## AlN (aluminum nitride), (10-10) plane strained biaxially by -0.5%
PBE+D3(BJ) results
average electron effective mass: 0.32 m_0

## Cs2NiF6 (cesium hexafluoronickelate(IV)) [Fm-3m, cubic]
DFT-PBEsol results
theoretical band gap: 1.74 eV

## GaAlP2 [P-4m2, tetragonal]
PET-OMat-S (machine-learned potential) results
volume per atom: 20.9 Å³ per atom

## cubic antiperovskite MgCNi3, (001) plane strained biaxially by -1%
DFT-PBE results
volume per atom: 11.0 Å³ per atom

## body-centered cubic metallic lithium, (111) plane strained biaxially by -1.5%
DFT-PBEsol results
volume per atom: 19.8 Å³ per atom
expt.: unstrained Li (Im-3m): volume = 21.05 Å³/atom (20 K, diffraction)

## BN (boron nitride) [F-43m, cubic], (001) plane strained biaxially by -2%
DFT-PBEsol results
Hill-averaged Poisson ratio: 0.139
isotropic aggregate VP: 16.44 km s⁻¹
shear sound speed (polycrystalline): 10.64 km s⁻¹
Debye temperature ΘD from the average sound velocity: 1948 K
expt.: unstrained BN (cubic, F-43m): Poisson's ratio = 0.12; unstrained BN (zinc blende, F-43m): transverse speed of sound = 10780 m/s (average calculated from measured elastic moduli); unstrained BN (zincblende, F-43m): longitudinal speed of sound = 16420 m/s (orientational average, from measured elastic moduli), Debye temperature = 1700 K (derived from infrared spectrum, infrared spectroscopy)

## TiAu2In [Fm-3m, cubic]
PET-OMAD-S (machine-learned potential) results
bulk elastic modulus: 133 GPa

## KYTe2 [R-3m]
DFT-PBEsol results
calculated density: 4.634 g/cm^3
mean nearest-neighbour (NN) spacing: 3.170 Å
cell parameter a: 4.421 Å
cell length c: 24.34 Å
mean bond length between the Y site and its 6 nearest neighbours: 3.070 Å

## Ca2PI [R-3m, rhombohedral], at 8 gigapascals
DFT-PBEsol results
volume per atom: 24.4 Å³ per atom
expt.: Ca2PI (R-3m) at ambient pressure: volume = 29.75 Å³/atom (diffraction)

## antifluorite lithium telluride, +2.4% strain applied along the [111] axis
PET-OMAD-S+D3(BJ) (machine-learned potential) results
strain energy: 1.919 meV/atom
uniaxial normal stress (compression negative): 1.211 GPa

## hexagonal close-packed zinc, (0001) plane strained biaxially by -2.4%
DFT-PBE results
DOS within ~0.2 eV of EF: 0.198 states/eV per atom
direction-averaged Drude plasma frequency: 9.033 eV
intraband plasma energy for polarisation parallel to the basal plane: 8.529 eV
bare c-axis plasma frequency ωp,c: 9.966 eV
product of resistivity and electron mean free path, averaged over directions: 9.454 10⁻¹⁶ Ω m²
product of resistivity and electron mean free path in the ab plane: 10.03 10⁻¹⁶ Ω m²
expt.: unstrained Zn (P63/mmc): plasma energy = 10 eV, plasma energy = 10.01 eV

## tetragonal titanium dihydride, at 12 gigapascals
PET-OMAD-S (machine-learned potential) results
C44: 31.33 GPa
Hill-averaged Poisson ratio: 0.411
isotropic aggregate VP: 7.270 km s⁻¹
shear sound speed (polycrystalline): 2.819 km s⁻¹
Debye temperature ΘD from the average sound velocity: 511.0 K

## fluorite-type cobalt disilicide [Fm-3m, cubic], +1% strain applied along the [110] axis
DFT (LDA) results
DOS within ~0.2 eV of EF: 0.336 states/eV per atom
Fermi-surface average of vF: 7.537 10⁵ m/s
strain energy: 0.888 meV/atom
uniaxial normal stress (compression negative): 2.348 GPa

## niccolite (nickel arsenide), (11-20) plane strained biaxially by +2%
DFT-PBEsol results
volume per atom: 14.1 Å³ per atom
expt.: unstrained NiAs (P63/mmc): volume = 14.07 Å³/atom (diffraction)

## zinc blende cuprous iodide
DFT-PBEsol results
bulk elastic modulus: 51 GPa
expt.: bulk modulus = 35.5 GPa

## hexagonal diamond silicon [P63/mmc, hexagonal]
revPBE results
volume per atom: 20.8 Å³ per atom
expt.: Si (Fd-3m): volume = 20.02 Å³/atom (300 K, diffraction)

## TaWGe4 [P4/mmm, tetragonal]
DFT-PBEsol results
calculated density: 11.81 g/cm^3
mean nearest-neighbour (NN) spacing: 2.711 Å
cell parameter a: 3.330 Å
cell length c: 8.310 Å
mean bond length between the Ge site and its 10 nearest neighbours: 2.742 Å

## galena (lead sulphide), relaxed from the rocksalt structure
PET-OMAD-S (machine-learned potential) results
Hill shear modulus: 25.23 GPa
Young's modulus E in the Hill approximation: 65.36 GPa
C11: 136.2 GPa
C12: 11.69 GPa
C44: 12.34 GPa
Hill-averaged Poisson ratio: 0.295
expt.: shear modulus = 33 GPa (cubic, polycrystal, 293 K), Young's modulus = 70.2 GPa (300 K, ultrasonic pulse-echo), C11 = 127 GPa (galena, single crystal, 298 K), C12 = 29.8 GPa (300 K), C44 = 23 GPa (300 K), Poisson's ratio = 0.27 (295 K, Voigt-Reuss-Hill average of measured elastic constants)

## layered LiRhO2, -3% equibiaxial strain in (0001), other strain components zero
DFT-PBEsol results
theoretical minimum direct band gap: 1.451 eV

## BeHgS2 [R3m, rhombohedral], +1.2% strain applied along the [0001] axis
PET-OMat-S (machine-learned potential) results
strain energy: 1.117 meV/atom
uniaxial normal stress (compression negative): 1.496 GPa

## CsK2Sb [Fm-3m], at 4.5 GPa
DFT-HSE06 results
theoretical band gap: 1.94 eV
expt.: CsK2Sb (cubic, Fm-3m): band gap = 1.0 eV (p-type photocathode)

## α-potassium hydrogen fluoride [I4/mcm, tetragonal]
DFT-PBEsol results
softest optical mode frequency at q = 0 (negative if unstable): 103.0 cm^-1

## wurtzite zinc(II) sulfide [P63mc, hexagonal], (0001) plane strained biaxially by +3%
DFT-PBEsol results
cell parameter a: 3.892 Å
cell length c: 6.090 Å
calculated density: 4.051 g/cm^3
mean nearest-neighbour (NN) spacing: 2.332 Å
minimum first-shell coordination distance d_min of Zn: 2.332 Å
longest Zn–neighbour distance in the first coordination sphere: 2.357 Å
expt.: unstrained ZnS (wurtzite 2H, P63mc): density = 4.09 g/cm³ (X-ray density); unstrained ZnS (wurtzite, P63mc): a = 3.82, c = 6.25 Å

## GaBAs2 [P-4m2, tetragonal], (001) plane strained biaxially by +2%
PET-MAD-S 1.6 (machine-learned potential) results
directionally averaged lattice thermal conductivity κL at 300 K: 55.64 W/mK
κL (⊥ c, 300 K): 61.11 W/mK
c-axis component of the lattice thermal conductivity tensor at 300 K: 44.68 W/mK
orientation-averaged phonon thermal conductivity at 300 K for isotopically pure material: 58.84 W/mK

## delta′-niobium mononitride, at 12 gigapascals
DFT-r2SCAN results
DOS within ~0.2 eV of EF: 0.167 states/eV per atom
Fermi-surface average of vF: 4.836 10⁵ m/s
direction-averaged Drude plasma frequency: 3.248 eV
intraband plasma energy for polarisation parallel to the basal plane: 3.051 eV
bare c-axis plasma frequency ωp,c: 3.610 eV
product of resistivity and electron mean free path, averaged over directions: 23.95 10⁻¹⁶ Ω m²
expt.: NbN (Fm-3m): plasma energy = 10.6 eV (film, ellipsometry), plasma energy = 7.17 eV (film, 295 K, Drude-Lorentz fit to published optical spectra)

## delafossite ScCuO2 [R-3m]
PBE0 results
theoretical band gap: 4.34 eV
expt.: optical gap = 3.88 eV (3-layer polytype, powder, UV-vis absorption spectra)

## GeSSe [P3m1, trigonal], ε = -1.5% along [0001], all other strain components zero
PET-OMat-S+D3(BJ) (machine-learned potential) results
strain energy: 0.246 meV/atom
uniaxial normal stress (compression negative): -0.410 GPa

## graphite (carbon) [P63/mmc, hexagonal], under +1.5% shear between [1-100] and [11-20]
DFT (LDA) results
theoretical band gap: 0.00 eV
expt.: unstrained C (graphite, P63/mmc): band gap = 0.0 eV (0 K)

## Heusler TiPd2Sn [Fm-3m, cubic]
DFT-PBEsol results
DOS within ~0.2 eV of EF: 0.623 states/eV per atom
Fermi-surface average of vF: 3.379 10⁵ m/s

## rock salt zirconium monoboride
DFT-PBEsol results
remark: without LO-TO splitting
highest Γ-point phonon frequency: 447 cm^-1

## NaBr [Cmcm], on the lattice of InBr
DFT-PBEsol results
mean nearest-neighbour (NN) spacing: 2.831 Å
mean bond length between the Na site and its 9 nearest neighbours: 3.472 Å

## LaAg [Pm-3m, cubic], at the lattice parameters of LaZn
DFT-PBEsol results
DOS within ~0.2 eV of EF: 1.045 states/eV per atom
Fermi-surface average of vF: 4.892 10⁵ m/s